Computed values

* GaYN₂ [P3m1], +2.4% (0001) biaxial strain: GGA-PBE (remark: doubtful: it includes the strain energy of another functional's geometry) strain energy per atom 0.879 meV atom⁻¹
* Bi₄Se₃Te₃ [Pm], +1% (001) biaxial strain: PBE+D3(BJ) strain energy per atom 1.177 meV atom⁻¹, avg. in-plane stress (+ = tension) 0.612 GPa
* Cu₂SSe [P3m1]: GGA-PBE lattice constant a 3.890 Å, length of lattice vector c 17.08 Å, theoretical density 5.300 g/cm³, mean nearest-neighbour distance 2.300 Å, minimum distance from Cu to its nearest neighbors 2.246 Å, longest Cu bond length in the first coordination shell 2.400 Å
* Ga₃InN₄ [Amm2]: PBEsol0 calculated energy gap 2.39 eV; vs measured: In0.25Ga0.75N (alloy, wurtzite, P63mc): band gap 2.71 eV (film, spectroscopic ellipsometry)
* In2GaAs2Sb [Imm2], -1.5% biaxial strain in the (001) plane: MACE-MPA-0 (machine-learned potential) strain energy per atom 2.315 meV atom⁻¹, avg. in-plane stress (+ = tension) -0.836 GPa
* ZnTiO₃ (zinc metatitanate) [Pna2₁], +1.5% (001) biaxial strain: GGA-PBE unit-cell parameter b 5.164 Å, length of lattice vector c 7.592 Å, theoretical density 5.034 g/cm³, mean nearest-neighbour distance 1.897 Å, out-of-plane strain normal to (001) -1.064 %; vs measured: unstrained ZnTiO3 (R-3): density 5.16 g/cm³
* V₂Nb₄Si₅ [Ibam]: GGA-PBE atomic volume 14.8 Å³/atom
* SnMn₂W [Fm3̄m], +3.6% (001) biaxial strain: LDA (remark: doubtful) DOS near E_F (about ±0.2 eV) 0.432 states/eV per atom